Simulation summary

DFT-r2SCAN predicts that Fe2Rh5Al (Pbam) has a volume of 13.5 Å³ per atom.

DFT-r2SCAN predicts that Mg2Mn3TiS8 (C2/m) has an electric field gradient V_zz at Mg of 0.45 ×10²¹ V/m², an EFG asymmetry (Mg) of 0.44, a magnitude of e²qQ/h at the Mg site of 2.19 MHz, a highest Mg NQR frequency of 0.634 MHz, an electric field gradient V_zz at Ti of -2.28 ×10²¹ V/m² and an EFG asymmetry (Ti) of 0.12.

DFT-r2SCAN gives EuKO2 (P63/mmc) a net magnetic moment μ of 1.50 μB per atom.

DFT-r2SCAN predicts that Cu5Pt6Mn (P2/m) has a ΔH_f of -0.27 eV/atom.

DFT-r2SCAN predicts that FeMnTiHf (P4mm) has a net magnetic moment μ of 0.68 μB per atom.

r2SCAN+rVV10 gives CH4FMgNa3O7P2 (P21/m) a CBM effective mass of 0.53 m₀.

DFT-r2SCAN predicts that Rh2CoMn (P4/mmm) has a net magnetic moment μ of 2.04 μB per atom.

r2SCAN+rVV10 gives NaNpSn2Cl8 (P-1) a volume of 28.8 Å³ per atom.

DFT-r2SCAN gives Ga3Rh2La3 (C2/m) an interband imaginary permittivity ε″ at 3 eV of 13 and an interband imaginary permittivity ε″ at 5 eV of 8.0.

r2SCAN+rVV10 predicts that Pd2CoSe6 (C2/m) has a reflectivity for light of wavelength 450 nm of 55 %, a reflectivity for light of wavelength 550 nm of 54 %, a reflectivity for light of wavelength 633 nm of 51 % and a reflectivity for light of wavelength 650 nm of 51 %.

In experiments on CuCaF4 (I4/mcm), the volume is 12.43 Å³/atom (diffraction). r2SCAN+U predicts that CuCaF4 (Cmc21) has a volume of 12.8 Å³ per atom.

DFT-r2SCAN predicts that InAgY3 (Cmcm) has a density of states at the Fermi level of 0.58 per eV per atom.